DD-r2SCANH predicts that a neutral silicon-on-zinc antisite defect (4-fold site) in MgZn3Si2O8 in Imm2, #44 (28-atom cell) (remark: doubtful) has a calculated maximum gap around the Fermi energy of 3.100 eV.
WC predicts that Ge3STe2 in P1, #1 has a calculated maximum gap around the Fermi energy of 0.370 eV and a calculated E_gap (HOMO-LUMO) of 0.370 eV.
LC-ωPBE gives sodium substituting for magnesium in MgCN2 (magnesium cyanamide) in R-3m, #166 (1 in 16) a calculated maximum gap around the Fermi energy of 6.690 eV and a highest spin magnetic moment among all atomic sites of 0.039 μB.
Experimentally, undoped SiO2 (phase not stated) has a band gap of 9.0 eV (300 K). DSH gives Mg substituting for Si in SiO2 in P6322 (1 in 12) a calculated maximum gap around the Fermi energy of 5.188 eV, a net μ_spin per cell of 2 μB and a highest spin magnetic moment among all atomic sites of 0.559 μB.
HSEsol predicts that Al substituting for Ga (site 1 of 2) in BaGa4O7 in Pmn21 (1 in 16) (remark: doubtful: the cell isn't fully relaxed) has a calculated maximum gap around the Fermi energy of 4.719 eV and a calculated E_gap (HOMO-LUMO) of 4.719 eV.
DFT-HSE06 predicts that nitrogen substituting for oxygen in KRhO2 in R-3m, #166 (12.5% N) has a calculated maximum gap around the Fermi energy of 1.585 eV, a calculated E_gap (HOMO-LUMO) of 1.585 eV, a net μ_spin per cell of 1 μB and a highest spin magnetic moment among all atomic sites of 0.387 μB.
DFT-r2SCAN gives Pb substituting for In (site 2 of 2) in TlIn4I5 in C2/m (1 in 12) a calculated maximum gap around the Fermi energy of 1.189 eV and a calculated E_gap (HOMO-LUMO) of 0.000 eV.
DFT-HSE06 predicts that a neutral Ga vacancy in LaGaSe2 in Pmn21 (32-atom cell) has a calculated maximum gap around the Fermi energy of 1.925 eV and a calculated E_gap (HOMO-LUMO) of 0.000 eV.
In experiments on Mg0.2Zn0.8O (wurtzite, P63mc), the band gap is 3.58 eV (film, 300 K, UV-Vis transmittance and reflectance). DFT (LDA) predicts that MgZn4O5 in R3m, #160 has a calculated maximum gap around the Fermi energy of 0.946 eV and a calculated E_gap (HOMO-LUMO) of 0.946 eV.
HISS gives W substituting for La in delafossite LaCuO2 in R-3m (1 in 8) a calculated maximum gap around the Fermi energy of 1.879 eV, a calculated E_gap (HOMO-LUMO) of 1.716 eV, a net μ_spin per cell of 3 μB and a highest spin magnetic moment among all atomic sites of 1.853 μB.
DFT-HSE06 predicts that lutetium substituting for calcium in CaPtF6 (calcium hexafluoroplatinate) in R-3, #148 (1 in 4) has a calculated maximum gap around the Fermi energy of 3.119 eV, a calculated E_gap (HOMO-LUMO) of 0.000 eV, a net μ_spin per cell of 1 μB and a highest spin magnetic moment among all atomic sites of 0.248 μB.
MS1 predicts that Ca7Mg2SN5 in P1, #1 (middle pair) has a calculated maximum gap around the Fermi energy of 0.939 eV and a calculated E_gap (HOMO-LUMO) of 0.622 eV.